First-principles data

According to PET-OMAD-S (machine-learned potential), Ruddlesden-Popper Sr2SnO4 [I4/mmm] (-1% uniaxial strain along [110]) has an atomic volume of 14.7 Å³ per atom.
According to MACE-MPA-0 (machine-learned potential), Hf2 O5 Ti1 [Cmc2$_1$] (pressure: 4 GPa) has an atomic volume of 13.0 Å³ per atom.
At the DFT (PBEsol) level, F6 Hf1 In1 Na1 [P312] shows an atomic volume of 18.1 Å³ per atom.
At the DFT (PBEsol) level, Cd1 Cr1 F6 Tl1 [P312] shows an atomic volume of 17.4 Å³ per atom.
According to HSE06 hybrid DFT, SiGe4 [R-3m] (at 1.5 GPa) has an atomic volume of 21.9 Å³ per atom.
At the DFT (PBEsol) level, BiSbSeTe2 [C2] shows an atomic volume of 30.5 Å³ per atom.
According to SevenNet-l3i5 (machine-learned potential), Al2 As2 Sr1 [R$\bar{3}$m] has an atomic volume of 25.5 Å³ per atom.
At the PBEsol+D3(BJ) level, Al4 As1 B1 P4 [I$\bar{4}$] shows an atomic volume of 18.4 Å³ per atom.
According to r2SCAN meta-GGA, As1 Cs5 Li1 Sb1 [R3m] has an atomic volume of 44.0 Å³ per atom.
At the SOGGA level, As4 Hg1 In4 S1 [R3m] shows an atomic volume of 27.4 Å³ per atom.
At the Stillinger-Weber (force field) level, HgZn7S7Se [P3m1] shows an atomic volume of 20.7 Å³ per atom.
At the r2SCAN meta-GGA level, Al1 Ga4 In2 Sb7 [R3m] shows an atomic volume of 30.8 Å³ per atom.
At the SevenNet-l3i5 (machine-learned potential) level, Al1 Co2 W1 [Fm$\bar{3}$m] shows an atomic volume of 12.8 Å³ per atom.
According to MS1, KAgH3 [I4/mmm] has an atomic volume of 14.3 Å³ per atom.
At the r2SCAN meta-GGA level, Ge4SSeTe2 [R3m] (R3m order with 40% unlike pairs) shows an atomic volume of 25.0 Å³ per atom.
At the PET-MAD-S 1.6 (machine-learned potential) level, As1 Ba1 Cd1 F1 [P4/nmm] (uniaxial strain ε = -1.5% along [001]) shows an atomic volume of 23.3 Å³ per atom.
According to DFT (PBEsol), Al1 Cu1 Ni1 Ti1 [P$\bar{3}$m1] has an atomic volume of 13.3 Å³ per atom.
Measurements on PdSe2 (Pbca) find a volume of 21.20 Å³/atom (diffraction). According to DFT-LDA, 1T-PdSe$_2$ has an atomic volume of 18.7 Å³ per atom.
At the r2SCAN meta-GGA level, Cu2 O6 Pb1 Sr3 [P$\bar{1}$] (P$\bar{1}$ ordering, 44% unlike pairs) shows an atomic volume of 14.6 Å³ per atom.
At the DFT (PBEsol) level, Ag1 Au1 Cu6 Zn4 [I4/mmm] shows an atomic volume of 12.9 Å³ per atom.
At the DFT (PBEsol) level, As2 Co2 Ti1 [P$\bar{3}$m1] (uniaxial strain ε = +1% along [1$\bar{1}$00]) shows an atomic volume of 14.3 Å³ per atom.
At the MACE-MPA-0 (machine-learned potential) level, Mg2Ti2Ir2InAl [P-4m2] (-1% biaxial strain in the (001) plane) shows an atomic volume of 16.0 Å³ per atom.
At the PET-OMat-S+D3(BJ) (machine-learned potential) level, ordered As$_2$S$_{1.5}$Te$_{1.5}$ [Cm] shows an atomic volume of 23.9 Å³ per atom.
According to GFN1-xTB (tight binding), PtMoS4 [C2/m] (remark: doubtful: it relaxed to a cell whose proportions differ from the given one's by over 8%) has an atomic volume of 17.4 Å³ per atom.
At the r2SCAN meta-GGA level, F2 Ga1 O8 P2 Sr2 [P2$_1$/c] shows an atomic volume of 12.8 Å³ per atom.
At the DFT-LDA level, Cr3Sn [Pm-3n] shows an atomic volume of 12.9 Å³ per atom.
At the r2SCAN meta-GGA level, TiOF2 [P4/mmm] shows an atomic volume of 14.0 Å³ per atom.
At the PET-OMAD-S (machine-learned potential) level, Nb1 Pd1 Si1 [Pnma] ((010)-plane biaxial strain: -1.2%) shows an atomic volume of 14.6 Å³ per atom.
According to r2SCAN meta-GGA, C2 Sc4 Se1 Sn1 [P$\bar{6}$m2] has an atomic volume of 17.5 Å³ per atom.
When Cl3 Ge1 Rb1 (P21/m) is measured, the volume is 30.86 Å³/atom (diffraction). According to r2SCAN meta-GGA, Cl3 Ge1 Rb1 [R$\bar{3}$] has an atomic volume of 37.1 Å³ per atom.
According to r2SCAN meta-GGA, ordered Mg$_{0.5}$Cd$_{0.5}$Se [R3m] has an atomic volume of 27.5 Å³ per atom.
At the r2SCAN meta-GGA level, Cs1 K1 S1 [Pnma] shows an atomic volume of 35.1 Å³ per atom.